Ba1 O1 S1 Zn1 in P3m1, no. 156 / DFT (r2SCAN) / computed maximum gap around the Fermi energy: 2.734 eV / computed gap between the highest occupied and lowest unoccupied levels: 2.734 eV; vs measured: Ba1 O1 S1 Zn1 (Cmcm): band gap 3.9 eV (powder, diffuse reflectance)
Ge1 O8 Si2 Sn1 in P2/m, no. 10, gallium-on-tin substitution, 1 in every 4 substituted / hybrid DFT (HSE06) / computed maximum gap around the Fermi energy: 4.660 eV / computed gap between the highest occupied and lowest unoccupied levels: 0.000 eV
MgO2 in Pa-3 / hybrid DFT (HSE06) / computed maximum gap around the Fermi energy: 6.353 eV / computed gap between the highest occupied and lowest unoccupied levels: 6.353 eV; vs measured: MgO2 (Pa-3): optical gap 4.41 eV (nanostructure, UV-Vis absorption)
Ag3 O8 Pd1 Sc3 in C2/m, no. 12, neutral vacant silver site (site 2 of 2), supercell of 30 atoms / DFT (PBEsol) / computed maximum gap around the Fermi energy: 1.084 eV / computed gap between the highest occupied and lowest unoccupied levels: 0.000 eV
Lu2 Mg1 O6 Ti1 in P2₁/c, no. 14, bismuth-on-titanium substitution, 1 in every 4 substituted / DFT (PBEsol) / computed maximum gap around the Fermi energy: 1.810 eV / computed gap between the highest occupied and lowest unoccupied levels: 0.199 eV
Al4 O7 Sr1 in C2/c, no. 15, arsenic-on-oxygen substitution (site 1 of 4), 1 in every 28 substituted / hybrid DFT (HSE06) (remark: doubtful) / computed maximum gap around the Fermi energy: 1.800 eV; vs measured: Al4 O7 Sr1 (C2/c): optical gap 5.11 eV (powder, doped with 15% Dy3+, combustion synthesis, UV absorption)
Ga4Al2N5P in Cm, neutral Ga-on-Al antisite (next to 4 N), 36-atom cell / hybrid DFT (HSE06) / computed maximum gap around the Fermi energy: 0.922 eV / computed gap between the highest occupied and lowest unoccupied levels: 0.922 eV
Al5 As2 Sb3 in Cm, no. 8, neutral vacant aluminum site (site 5 of 5), supercell of 70 atoms / BLYP / computed maximum gap around the Fermi energy: 0.915 eV / computed gap between the highest occupied and lowest unoccupied levels: 0.000 eV
Al1 Ga1 N4 Sc2 in Pm, no. 6, zinc-on-gallium substitution, 1 in every 4 substituted / DD-RSH-CAM (remark: doubtful) / computed maximum gap around the Fermi energy: 2.295 eV
H5 K3 Pt1 in P4/mbm, no. 127 / hybrid DFT (HSE06) / computed maximum gap around the Fermi energy: 4.173 eV / computed gap between the highest occupied and lowest unoccupied levels: 4.173 eV
Ca1 F1 N1 Sr1 in R3m, no. 160, chlorine-on-fluorine substitution, 1 in every 13 substituted / TM / computed maximum gap around the Fermi energy: 1.571 eV / computed gap between the highest occupied and lowest unoccupied levels: 1.571 eV
Ag1 Be1 O4 V1 in I4̄, no. 82, neutral beryllium interstitial, supercell of 35 atoms / DSH (remark: doubtful) / computed maximum gap around the Fermi energy: 4.434 eV